Computed values

At the r2SCAN+U level, Mg3(AsO4)2 (space group Cmce) shows a volume of 10.7 Å³ per atom.

According to DFT (r2SCAN), AgLa$_{2}$N (space group Cmcm) has a volume of 22.8 Å³ per atom.

According to DFT (PBEsol), GaNb$_{4}$B (space group P4/mcc) has a volume of 15.1 Å³ per atom.

At the r2SCAN+rVV10 level, ZrNb2Te6 (space group C2/m) shows a volume of 28.1 Å³ per atom.

At the hybrid DFT (HSE06) level, TiGd$_{2}$O$_{5}$ (space group Pnma) shows a volume of 13.9 Å³ per atom.

At the DFT (r2SCAN) level, InYS$_{3}$ (space group Pnma) shows a volume of 22.1 Å³ per atom.

According to DFT (r2SCAN), W$_{4}$Ba$_{11}$O$_{23}$ (space group P1) has a volume of 17.2 Å³ per atom.

At the DFT (r2SCAN) level, Sc$_{5}$Se$_{2}$ (space group C2/c) shows a volume of 22.0 Å³ per atom.

At the r2SCAN+rVV10 level, PrAsTe (space group Pnma) shows a volume of 27.6 Å³ per atom. In experiments on PrAsTe (Pnma), the volume is 26.90 Å³/atom (153 K, diffraction).

According to r2SCAN+rVV10, La$_{3}$N$_{2}$Cl$_{3}$ (space group Cmcm) has a volume of 23.4 Å³ per atom.

According to hybrid DFT (HSE06), chalcopyrite cadmium germanium phosphide (space group I-42d) has a volume of 22.5 Å³ per atom. As measured, it has a volume of 22.15 Å³/atom (diffraction).

At the r2SCAN+rVV10 level, InBiTe (space group Pnma) shows a volume of 34.7 Å³ per atom.

At the DFT (r2SCAN) level, La3RuGe3 (space group Cmcm) shows a volume of 24.0 Å³ per atom.

At the r2SCAN+rVV10 level, Ta$_{5}$S$_{8}$ (space group C2/m) shows a volume of 18.0 Å³ per atom.

According to DFT (r2SCAN), Ir$_{2}$Nb (space group I4$_{1}$/amd) has a volume of 15.2 Å³ per atom.

At the revTPSS level, Ga$_{13}$Rh$_{4}$ (space group C2/m) shows a volume of 15.7 Å³ per atom.